First-principles data

| crystal | space group | system | theory | remark | ΔE_f [eV/atom] | experiment |
|---|---|---|---|---|---|---|
| C32H34N2O2S2 | P-1 | - | r²SCAN+D3(BJ) | - | -0.15 | - |
| Sn2InN | R3m | - | MS2 | doubtful: it includes the strain energy of another functional's geometry | 0.22 | - |
| ordered ZnS0.25Se0.75 | Pmn21 | - | LDA | doubtful: it includes the strain energy of another functional's geometry | -0.70 | - |
| HfTi2Te6 | P-31m | P-31m atomic arrangement with 33% mixed pairs | HSE06+D3(BJ) | doubtful: it includes the strain energy of another functional's geometry | -0.84 | - |
| Rb2LaYTe4 | P2/m | - | r2SCAN | - | -1.72 | - |
| Ag2HgSiSTe3 | Cm | - | LDA | doubtful: it includes the strain energy of another functional's geometry | -0.11 | - |
| ZrGe2Si3N8 | Cc | - | r2SCAN | - | -0.90 | - |
| Co2WSi3 | P-4m2 | - | SCAN+rVV10 | - | -0.34 | - |
| Cu2Al4AsPSe4 | C222 | - | PBEsol | - | -0.56 | - |
| RuCuAl2 | P4/mmm | - | RPA@PBEsol | doubtful: it includes the strain energy of another functional's geometry | -0.52 | - |
| LiNi2Al | P4/mmm | - | PBEsol | - | -0.32 | - |
| Li2GeBr4 | I4/mmm | - | r2SCAN | - | -1.13 | - |
| Ti2Ni6B | Fm-3m | - | LDA | doubtful: it includes the strain energy of another functional's geometry | -0.38 | - |
| Co2Ag2CuIr | C2/m | - | HSE06 | doubtful: it includes the strain energy of another functional's geometry | 0.21 | - |
| Pb4Sn2S3Se3 | Cm | - | MS-PBEl | doubtful: it includes the strain energy of another functional's geometry | -0.41 | - |
| YMnSb2 | P4/nmm | - | LDA | doubtful: it includes the strain energy of another functional's geometry | -0.50 | - |
| Zr2SeS | Aem2 | - | r2SCAN | doubtful: it includes the strain energy of another functional's geometry | -1.50 | - |
| ordered Cs0.5Na0.5MgP | P4mm | - | PBEsol | - | -0.61 | - |
| NaCaScF6 | P3 | - | r²SCAN+rVV10 | doubtful: it includes the strain energy of another functional's geometry | -4.03 | - |
| Ca3N2 | P63/mmc | - | PET-OMat-S+D3(BJ) (machine-learned potential) | - | -0.88 | Ca3N2 (Ia-3): formation enthalpy -439 kJ/mol (by oxide melt drop solution calorimetry) |
| Zr4FeCu3 | P4/mmm | - | LDA | doubtful: it includes the strain energy of another functional's geometry | -0.12 | - |
| Cu3Ag2Sn | Amm2 | - | PET-OMAD-S (machine-learned potential) | - | 0.04 | - |
| KHgF3 | Pm-3m | - | PBEsol+D3 | - | -2.29 | - |
| PbSn2HgSe4 | Imma | Imma atomic arrangement with 62% mixed pairs | r2SCAN | - | -0.39 | - |
| Cd3Zn2STe4 | Cm | - | HSE06 | - | -0.63 | - |
| TaNb2WSe8 | P-6m2 | - | LDA | doubtful: it includes the strain energy of another functional's geometry | -0.76 | - |
| TiAgGe2 | P4/nmm | - | r2SCAN | - | -0.20 | - |
| WCu2Al | P4/mmm | - | PET-OMat-S (machine-learned potential) | - | 0.05 | - |
| Au2Zn3Ga3 | R32 | - | PBEsol | - | -0.14 | - |
| ordered Hf1.5Zr1.5Ru2Ir | P4/mmm | - | r²SCAN-L | doubtful: it includes the strain energy of another functional's geometry | -0.80 | - |
| ordered In0.25Ga0.75P0.5Sb0.5 | I-4m2 | - | TM | doubtful: it includes the strain energy of another functional's geometry | -0.10 | - |
| Cu4TiPbS4Se2 | Cm | - | PBEsol | - | -0.45 | - |